{"compound": "hexagonal rhenium diboride", "system": "-2% uniaxial strain along [1-100]", "method": "DFT-r2SCAN", "cell volume per atom [Å³ per atom]": 9.0, "measured": "unstrained ReB2 (P63/mmc): volume = 9.08 Å³/atom (diffraction)"}
{"compound": "cubic Al4BaHf", "space_group": "F-43m", "system": "-1% biaxial strain in the (111) plane", "method": "DFT-PBE", "cell volume per atom [Å³ per atom]": 21.0}
{"compound": "KOs2S6", "space_group": "Fd-3m", "system": "at 2 GPa", "method": "DFT-r2SCAN", "cell volume per atom [Å³ per atom]": 22.9}
{"compound": "trigonal C2Ge2PbSi3", "space_group": "P3m1", "method": "PET-MAD-S 1.6 (machine-learned potential)", "cell volume per atom [Å³ per atom]": 16.3}
{"compound": "monoclinic O5SbTa", "space_group": "Pm", "method": "DFT-PBEsol", "cell volume per atom [Å³ per atom]": 14.1}
{"compound": "orthorhombic ordered Sn0.5Ge0.5", "space_group": "Imm2", "system": "+1% biaxial strain in the (010) plane", "method": "DFT-r2SCAN", "cell volume per atom [Å³ per atom]": 29.2}
{"compound": "GeBi2Se2Te2", "space_group": "Imm2", "method": "DFT-PBEsol", "cell volume per atom [Å³ per atom]": 31.3}
{"compound": "CdI2-type palladium ditelluride", "method": "optB88-vdW", "cell volume per atom [Å³ per atom]": 25.9, "measured": "volume = 23.90 Å³/atom (113 K, diffraction)"}
{"compound": "tetragonal BCLa", "space_group": "I4mm", "method": "optB88-vdW", "cell volume per atom [Å³ per atom]": 18.9}
{"compound": "LaMn3As3", "space_group": "P63/mmc", "method": "DFT-PBE", "cell volume per atom [Å³ per atom]": 22.1}
{"compound": "K2Sn2O3", "space_group": "I213", "system": "+1.6% biaxial strain in the (111) plane", "method": "PET-MAD-S 1.6 (machine-learned potential)", "cell volume per atom [Å³ per atom]": 21.3, "measured": "unstrained K2Sn2O3 (R-3m): volume = 21.28 Å³/atom (diffraction)"}
{"compound": "tetragonal MnTe (manganese(II) telluride)", "space_group": "I-4m2", "method": "PET-OMat-S (machine-learned potential)", "remark": "doubtful", "cell volume per atom [Å³ per atom]": 32.5, "measured": "MnTe (P63/mmc): volume = 25.08 Å³/atom (diffraction)"}
{"compound": "β-lithium aluminide", "space_group": "Fd-3m", "system": "at 8 GPa", "method": "MS2", "cell volume per atom [Å³ per atom]": 14.1}
{"compound": "rock salt cadmium telluride", "space_group": "Fm-3m", "method": "DFT-r2SCAN", "cell volume per atom [Å³ per atom]": 28.0, "measured": "CdTe (F-43m): volume = 34.01 Å³/atom (diffraction)"}
{"compound": "hexagonal SnTe (tin(II) telluride)", "space_group": "P63/mmc", "system": "started as NiAs type", "method": "PET-OMAD-S (machine-learned potential)", "cell volume per atom [Å³ per atom]": 31.6, "measured": "SnTe (Fm-3m): volume = 31.45 Å³/atom (diffraction)"}
{"compound": "wurtzite GaN", "space_group": "P63mc", "method": "PET-MAD-S 1.6 (machine-learned potential)", "cell volume per atom [Å³ per atom]": 11.4, "measured": "volume = 11.52 Å³/atom (diffraction)"}